monoclinic NiIrCa (space group C2/m, no. 12), neutral Ni vacancy, 36-atom cell / optB88-vdW / density of states within about 0.4 eV of the Fermi level 0.736 states/eV per atom
TaRh4Al5 (space group P4/mmm), (110) surface, 4.2 Å film / r²SCAN+SOC (remark: doubtful: it includes the strain energy of another functional's geometry) / surface energy 2.1 J/m2
Mg2ScPd2 (space group P-3m1) / r2SCAN / volume 19 Å³/atom
tetragonal AgNbZr2(110) surface (space group P4/mmm, no. 123), 4.8 Å film / HSE06 / work function 3.9 eV
Cu2CdSiS4 (space group Pmn21), As substituting for Cu, 1 in 8 / r²SCAN+rVV10 / substitution energy 2.8 eV
PtLaI, Te replacing I in a sheet, 1 in 8 / r2SCAN / net spin moment of the cell 0.985 μB / largest spin moment on one atom 0.080 μB
tetragonal Au4NiY5(101) surface (space group P4/mmm, no. 123), 13.8 Å film / PBEsol / theoretical band gap 0.0 eV
tetragonal Sn2Nb2ZrHf(100) surface (space group I4mm, no. 107), 8.0 Å film / r2SCAN / mean distance to the nearest neighbour 2.869 Å / distance between the film's outermost nuclei 6.881 Å / shortest distance between two atoms 2.739 Å
orthorhombic RuUB4 (space group Cmmm, no. 65) / HSE06 / density of states within about 0.4 eV of the Fermi level 0.338 states/eV per atom
CrAl (space group Imma), (110) surface, 6.1 Å film / PBEsol+SOC (remark: doubtful) / net moment 0.4 μB/atom
monoclinic ZrTe3 (space group P2_1/m, no. 11) / r²SCAN+D3(BJ) / density 6.712 g/cm³ / mean distance to the nearest neighbour 2.898 Å / lattice constant a 5.891 Å / lattice constant b 3.934 Å / lattice constant c 10.21 Å / β of the conventional cell 97.71 °; vs observed: density 6970 kg/m³, or 6.97 g/cm³, a = 5.89, b = 3.93, c = 10.09 Å (monoclinic ZrTe3 chain structure, on the paper's own axes)
monoclinic ZnAg2SiS4 (space group Pc, no. 7), Sb replacing Si, 1 in 4 / r²SCAN+rVV10 / net spin moment of the cell 1 μB / largest spin moment on one atom 0.200 μB
Ba3Sr3S2Te2Se2 (space group P2/m) / mTASK / mean electron mass 0.42 m_e
RuCrO4 (space group Cmmm) / r2SCAN / theoretical band gap 0.0 eV
In5P2As2Sb (space group Cm), neutral Sb-on-In antisite (next to 3 P and 1 Sb), 30-atom cell / r2SCAN / mean outward shift of the defect site's first shell of neighbours 0.102 Å / largest shift of a host atom 0.214 Å
Cd4ZnSTe4 (space group R3m) / Stillinger-Weber (force field) (remark: without LO-TO splitting) / top optical phonon 337 cm-1